DFT results

| compound | symmetry | case | theory | remark | result | experimental value |
|---|---|---|---|---|---|---|
| Hf₂CaSrN₄ | P4mm, no. 99 | -0.8% biaxial strain in the (001) plane | PET-OMAD-S (machine-learned potential) | - | strain energy 1.262 meV per atom; average in-plane stress (tensile positive) -1.601 GPa | - |
| VW₂S₃Se₃ | Cm, no. 8 | - | r²SCAN | - | electronic density of states near the Fermi level (within about 0.2 eV) 0.367 states/eV per atom | - |
| Sc2HfCu | P4/mmm | +1% uniaxial strain along [001], other dimensions held | MACE-MPA-0 (machine-learned potential) | - | lowest zone-center optical phonon frequency (negative if imaginary) 94.65 1/cm | - |
| AlZn₃La | I4mm, no. 107 | - | SCAN+rVV10 | - | average volume per atom 19 Å3/atom | - |
| ZrHf₂SSe₅ | Cm, no. 8 | +2% biaxial strain in the (001) plane, other dimensions held | r2SCAN+D3(BJ) | without LO-TO splitting | highest-frequency Γ mode without LO–TO splitting 283 1/cm | - |
| Co₃Fe₆SiGe₂ | C2/m, no. 12 | - | r2SCAN+rVV10 | - | average volume per atom 12 Å3/atom | - |
| YAuO₂ | P6₃/mmc, no. 194 | - | HSE | - | theoretical lowest direct bandgap 1.731 eV | - |
| NaSrInF6 | P312 | at 10 GPa | HSE | - | theoretical lowest direct bandgap 8.136 eV | - |
| Cd₃ZnZr₂Y₂ | I4mm, no. 107 | - | r²SCAN | - | average volume per atom 23 Å3/atom | - |
| MgEu₄Se₂Te₃ | R3m, no. 160 | - | GGA-PBEsol | without LO-TO splitting | highest-frequency Γ mode without LO–TO splitting 213 1/cm | - |
| Nb₂Ba₂O₇ | C2/m, no. 12 | +1.5% uniaxial strain along [010] | HSE | - | theoretical lowest direct bandgap 5.816 eV | - |
| GaZn₂EuSi | I4mm, no. 107 | - | HSE | - | E_f -0.4 eV atom⁻¹ | - |
| W₂NbZrGe₂ | P4mm, no. 99 | on the lattice of ZrNbV2Ge2 | DFT-LDA | - | electronic density of states near the Fermi level (within about 0.2 eV) 0.472 states/eV per atom | - |
| Sn2Mg2S3Se | Pmm2 | - | r²SCAN | - | directionally averaged hole effective mass (harmonic mean) 0.508 m_0 | - |
| MgY2In | Fm-3m | on the lattice of MgSc2In | r²SCAN | - | theoretical band gap 0.0 eV | - |
| Cu₂BaGeS₄ | P3₁21, no. 152 | at 1 GPa | GGA-PBEsol | doubtful | ε_s 11 | - |
| CaRu2S4O2 | C2 | - | TASK | - | theoretical band gap 0.0 eV | - |
| ZnMoNb₂ | P4/mmm, no. 123 | - | GGA-PBEsol | - | compression modulus 190 GPa | - |
| Ti2Al3 | P4/m | - | DFT-LDA | - | theoretical band gap 0.0 eV | - |
| Al₅PAs₄ | I4̄m2, no. 119 | - | PET-OMAD-S+D3(BJ) (machine-learned potential) | - | average volume per atom 22 Å3/atom | - |
| SnScSbTe₄ | R3m, no. 160 | - | rVV10 | - | conduction-band effective mass 0.22 m_0 | - |
| zinc diphosphide | Pna2₁, no. 33 | - | GGA-PBEsol | - | transverse wave speed c_T in a polycrystalline solid 3.507 km/s; Debye temperature derived from elastic moduli 432.3 K | ZnP2 (α, P41212): Debye temperature 465 K |
| HgAg₂GeS₂Te₂ | Fmm2, no. 42 | - | DFT-LDA | - | electronic density of states near the Fermi level (within about 0.2 eV) 0.105 states/eV per atom | - |
| Ga2Al3N5 | I4/mmm | at 2 GPa | PBE0 | - | theoretical band gap 4.2 eV | Al0.6Ga0.4N (alloy, wurtzite, P63mc): band gap 4.72 eV (film, 295 K, optical transmission) |
| TiZrBa₂O₆ | Fm3̄m, no. 225 | +1.5% uniaxial strain along [111], other dimensions held | optB88-vdW | - | strain energy 2.907 meV per atom; uniaxial stress σ (positive in tension) 4.355 GPa | - |
| NiLi₂O₂ | Immm, no. 71 | - | r²SCAN | - | lowest zone-center optical phonon frequency (negative if imaginary) 281.8 1/cm; κ_l,avg (300 K) 33.16 W/(m·K); mean κ_lat of the monoisotopic crystal at T = 300 K 34.55 W/(m·K) | - |
| Ag₂CaSe₂ | P3̄m1, no. 164 | on the lattice of SrAg2Se2 | HSE12s | - | theoretical band gap 1.5 eV | - |
| In₂YCsBr₆ | R3, no. 146 | - | GGA-PBEsol | - | ε_s 11 | - |
| HZO | Cmmm, no. 65 | +0.5% biaxial strain in the (100) plane | r²SCAN | - | theoretical band gap 4.1 eV | - |
| Cd₃ZnMg₂Se₃Te₃ | Cm, no. 8 | - | DFT-LDA | - | conduction-band effective mass 0.08 m_0 | - |
| Na₂H₂ClF₃ | Pm, no. 6 | +1.5% biaxial strain in the (001) plane | HSE | - | theoretical lowest direct bandgap 6.245 eV; strain energy 0.771 meV per atom; average in-plane stress (tensile positive) 0.530 GPa | - |
| CdZn₂Ir₃Sr₆ | Cm, no. 8 | - | GGA-PBEsol | - | v_L (polycrystal) 2.552 km/s; transverse wave speed c_T in a polycrystalline solid 1.269 km/s; Debye temperature derived from elastic moduli 132.8 K | - |